When Br3 Cd2 Ge2 N3 [R3] (lattice parameters set to Cd2Ge2N3Cl3 values) is calculated with r2SCAN, the calculated lowest direct band-gap energy E_dir is 0.483 eV. When a two-dimensional structure of As1 P1 Se2 Te1 (uniaxially strained in-plane by +1.5%, normal to a shortest lattice vector) is calculated with LAK (remark: doubtful: the gap is so narrow that the bands may be crossed or inverted), the calculated lowest direct band-gap energy E_dir is 0.410 eV. We ran WC on LiInSe2 [Pna21] (-2% biaxial strain in the (010) plane) and found that its calculated lowest direct band-gap energy E_dir is 1.649 eV. Experiment gives unstrained LiInSe2 (Pna21) a band gap of 2.83 eV (300 K, UV-vis-NIR transmission). We ran SCAN on Cd1 O4 Sn3 [P4mm] and found that its calculated lowest direct band-gap energy E_dir is 1.405 eV. When Ga3AsSb2 [I-4m2] (+1.2% uniaxial strain along [001]) is calculated with PBEsol0, the calculated lowest direct band-gap energy E_dir is 1.257 eV. We ran rev-vdW-DF2 on AlB3N4 [Pmm2] (at 1.5 GPa) and found that its calculated lowest direct band-gap energy E_dir is 2.623 eV. When PbCd3Se2Te2 [Pm] is calculated with PBE, the calculated lowest direct band-gap energy E_dir is 1.017 eV. When Ga3 In1 S4 [P3m1] (lattice parameters set to InGa3Se4 values) is calculated with HSE06@PBE, the calculated lowest direct band-gap energy E_dir is 1.324 eV. When Ge1 Si1 [P-3m1] is calculated with LDA, the calculated lowest direct band-gap energy E_dir is 0.569 eV. When MgScSe2I [I-4m2] (at 6 GPa) is calculated with GW (G0W0@PBE), the calculated lowest direct band-gap energy E_dir is 3.154 eV. We ran mBJ on Mg7 S1 Se6 [Imm2] and found that its calculated lowest direct band-gap energy E_dir is 4.066 eV. When S1 Se1 Zn2 [P3m1] ((11-20) in-plane biaxial strain of +1%) is calculated with HSE06@PBE, the calculated lowest direct band-gap energy E_dir is 2.362 eV. We ran TPSS on Bi1 Cl6 Cs3 [Fm-3m] and found that its calculated lowest direct band-gap energy E_dir is 4.156 eV. When MgZnO2 [P3m1] (+3% uniaxial strain along [11-20]) is calculated with PBE0, the calculated lowest direct band-gap energy E_dir is 4.146 eV. When MgZnO2 (alloy, P63mc) is measured, the band gap is 4.5 eV (film). We ran HSE06@PBE on Al2 As3 In1 [P3m1] (lattice parameters set to InAl2P3 values) and found that its calculated lowest direct band-gap energy E_dir is 2.110 eV. When Al2 P1 Sb1 [R3m] ((0001) in-plane biaxial strain of -1.6%) is calculated with revPBE, the calculated lowest direct band-gap energy E_dir is 0.553 eV. We ran B3LYP on KAg2PS4 [I-42m] (+1% biaxial strain in the (100) plane) and found that its calculated lowest direct band-gap energy E_dir is 3.196 eV. We ran r2SCAN on Cd4 Mg1 Te6 Zn1 [Cm] (+1% (001) biaxial strain, out-of-plane dimension fixed) and found that its calculated lowest direct band-gap energy E_dir is 1.383 eV. When 3C-SiC ((111) in-plane biaxial strain of -2%) is calculated with GW (G0W0@LDA), the calculated lowest direct band-gap energy E_dir is 5.570 eV. Experiment gives unstrained SiC (cubic, F-43m) a smallest direct gap of 6.0 eV (300 K). We ran GW (G0W0@LDA) on C2Si [P3m1] and found that its calculated lowest direct band-gap energy E_dir is 3.933 eV. We ran LDA on Bi1 S3 Sb1 [C2] ((100) in-plane biaxial strain of +3.6%) and found that its calculated lowest direct band-gap energy E_dir is 1.330 eV. When a sheet of In2TeSe (+2% biaxial strain in its plane) is calculated with PW91, the calculated lowest direct band-gap energy E_dir is 1.049 eV. We ran WC on α-BiNbO4 (shear strain of +3% between the [100] and [010] directions) and found that its calculated lowest direct band-gap energy E_dir is 2.968 eV. As measured, BiNbO4 (P-1) has an optical gap of 3.36 eV (at an unstated temperature, by diffuse reflectance, on a polycrystal). We ran PBE0@PBE on Cd1 Mg3 S4 [P3m1] and found that its calculated lowest direct band-gap energy E_dir is 4.003 eV.